Calculated properties

At the r²SCAN level, a substitutional scandium impurity at the titanium site (14-fold site) in Cu2Ru4Ta3Ti3 (P-3m1, no. 164) (8.33% Sc-doped) shows a cell parameter a of 4.385 Å, a lattice parameter c of 10.81 Å, a mean dopant–neighbour distance over the 14 closest atoms of 2.904 Å and a volumetric strain based on volume per atom of 0.513 %. According to r²SCAN, ordered Zn0.25Cd0.75S (P-43m, no. 215) has a cell parameter a of 5.757 Å. At the GGA-PBEsol level, a substitutional yttrium impurity at the hafnium site in ordered Hf0.5Zr0.5O2 (P21/m, no. 11) (1 out of 4) shows a cell parameter a of 5.147 Å, a b-axis lattice constant of 3.598 Å, a lattice parameter c of 7.249 Å, a mean dopant–neighbour distance over the 4 closest atoms of 2.219 Å and a volumetric strain based on volume per atom of 2.231 %. According to GGA-PBEsol, wurtzite lithium bromide has a cell parameter a of 4.162 Å, a lattice parameter c of 6.644 Å, a ρ of 2.894 g/cm^3, an average nearest-neighbour interatomic distance of 2.529 Å and a smallest interatomic separation of 2.529 Å. In experiments on LiBr (rock-salt, Fm-3m), the density is 3.46 g/cm³. At the GGA-PBEsol level, Ba2Si6Sr (C2/m, no. 12) shows a cell parameter a of 20.80 Å, a b-axis lattice constant of 4.017 Å, a lattice parameter c of 5.156 Å, a ρ of 4.092 g/cm^3, an average nearest-neighbour interatomic distance of 2.669 Å and a conventional-cell β of 90.21 deg. According to DFT-LDA, a substitutional chromium impurity at the tungsten site in C3Mo2W (P-6m2, no. 187) (1 out of 4) has a cell parameter a of 2.864 Å, a lattice parameter c of 8.346 Å, a mean dopant–neighbour distance over the 6 closest atoms of 2.125 Å and a volumetric strain based on volume per atom of -1.634 %. According to GGA-PBEsol, BiLu2P (R-3m, no. 166) has a cell parameter a of 4.010 Å, a lattice parameter c of 20.77 Å, a ρ of 10.16 g/cm^3, an average nearest-neighbour interatomic distance of 2.823 Å and a smallest interatomic separation of 2.748 Å. According to GGA-PBEsol, a substitutional molybdenum impurity at the titanium site in HfGa2-type Al2Ti (1 out of 8) has a cell parameter a of 3.922 Å, a lattice parameter c of 24.11 Å, a mean dopant–neighbour distance over the 12 closest atoms of 2.807 Å and a volumetric strain based on volume per atom of -0.703 %. According to GGA-PBE, Cs4FN (C2/m, no. 12) has a cell parameter a of 16.29 Å, a b-axis lattice constant of 4.492 Å, a lattice parameter c of 7.579 Å, a ρ of 3.438 g/cm^3, an average nearest-neighbour interatomic distance of 2.945 Å and a conventional-cell β of 100.4 deg. At the GGA-PBEsol level, a substitutional lithium impurity at the zinc site in Mg2O3Zn (P-3m1, no. 164) (1 out of 4) shows a cell parameter a of 2.980 Å, a lattice parameter c of 7.286 Å, a mean dopant–neighbour distance over the 6 closest atoms of 2.143 Å and a volumetric strain based on volume per atom of -1.398 %. According to DFT-LDA, sudburyite (palladium monoantimonide) (P63/mmc, no. 194) has a cell parameter a of 4.063 Å, a lattice parameter c of 5.531 Å, a ρ of 9.581 g/cm^3, an average nearest-neighbour interatomic distance of 2.723 Å and a smallest interatomic separation of 2.723 Å. In experiments on it, a = 4.078, c = 5.591 Å (NiAs type) and the density is 9.37 g/cm³ (sudburyite, directly measured). According to GGA-PBE, CdZnSSe (R3m) has a cell parameter a of 4.095 Å, a lattice parameter c of 20.47 Å, a ρ of 4.840 g/cm^3, an average nearest-neighbour interatomic distance of 2.485 Å and a smallest interatomic separation of 2.458 Å. At the GGA-PBEsol level, Nb substituting for Ta in Ta2O5 (Cmmm) (1 in 8) shows a cell parameter a of 3.844 Å, a b-axis lattice constant of 13.02 Å, a lattice parameter c of 3.864 Å, a mean dopant–neighbour distance over the 6 closest atoms of 1.993 Å and a volumetric strain based on volume per atom of -0.082 %. According to GGA-PBE, Ge6PbSi5 (P3m1, no. 156) has a cell parameter a of 4.041 Å and a lattice parameter c of 20.10 Å. At the GGA-PBEsol level, CsGaSe3 (P21/c, no. 14) shows a cell parameter a of 7.597 Å, a b-axis lattice constant of 12.79 Å, a lattice parameter c of 6.734 Å, a ρ of 4.627 g/cm^3, an average nearest-neighbour interatomic distance of 2.630 Å and a conventional-cell β of 105.4 deg. As measured, it has a = 7.662 Å (monoclinic, one-dimensional chains with diselenide units, 293 K, P21/c setting, X-ray powder diffraction, on the paper's own axes). At the GGA-PBEsol level, a (001) film of ScSe (about 8 Å thick) shows a cell parameter a of 3.813 Å, an average nearest-neighbour interatomic distance of 2.609 Å and a thickness excluding van der Waals radii of 5.792 Å.